Computed values

GGA-PBEsol run on ClCsS3 (space group R3m) (remark: doubtful) finished: mean electron mass = 4.76 electron masses
r²SCAN run on cubic BaMoO3 finished: density of states within about 0.2 eV of the Fermi level = 0.381 states/eV per atom, shear modulus (Hill average) = 93.74 GPa, Young's modulus (Hill average) = 242.3 GPa, elastic constant C11 = 320.2 GPa, elastic constant C12 = 131.6 GPa, elastic constant C44 = 93.38 GPa [observed: shear modulus = 94 GPa (cubic perovskite)]
GGA-PBEsol run on BeCaO2 (space group I-42d), under biaxial strain of +1.5% in the (001) plane, other dimensions fixed finished: computed smallest direct gap = 4.722 eV
r2SCAN+D4 run on C3H12GaN (space group R3m), under an applied pressure of 4 GPa finished: volume = 7.5 Å³ per atom [observed: C3H12GaN (R3m) at ambient pressure: volume = 9.78 Å³/atom (150 K, diffraction)]
GGA-PBEsol run on Co3IrMo4Rh8 (space group Cm) finished: volume = 13.2 Å³ per atom
GGA-PBEsol run on AuBa2BrO2 (space group R-3m) finished: bulk modulus = 45 GPa
GGA-PBEsol run on AlC2Ta2Ti3 (space group P3m1) finished: bulk modulus = 167 GPa
TM run on HgInSb (space group C2/m) finished: volume = 25.7 Å³ per atom
r²SCAN run on Co13Pd2 (space group P-1) finished: net moment = 1.66 μB per atom
AM05 run on AlCu2GaSSe3 (space group P1) finished: mean electron mass = 0.12 electron masses
r²SCAN run on NSnTi2 (space group P63/mmc), (0001)-plane biaxial strain: -1% finished: strain normal to the (0001) plane = 1.181 %
GGA-PBEsol run on MgMn4S3Se2 (space group R3m), on the lattice of MgCd4S3Se2 finished: elastic constant C44 = 15.54 GPa, largest spin moment on one atom = 4.476 μB, Poisson's ratio (Hill average) = 0.292, longitudinal speed of sound in a polycrystal = 4.324 km/s, transverse speed of sound in a polycrystal = 2.343 km/s, elastic Debye temperature = 264.2 K
rVV10 run on C9H8BrNS (space group P-1) finished: hole mass (harmonic mean over directions) = 2.824 m_e
r2SCAN+D3(BJ)-ATM+SOC run on Cd4Sb2Te (space group I4/mmm) finished: computed band gap = 0.00 eV
r²SCAN run on CaSe3V (space group Pnma) finished: density of states within about 0.4 eV of the Fermi level = 0.487 states/eV per atom, spin polarisation near the Fermi level = 80.51 %, largest spin moment on one atom = 1.618 μB
B3PW91 run on BaSrTiS4 (space group I4mm) finished: computed smallest direct gap = 1.210 eV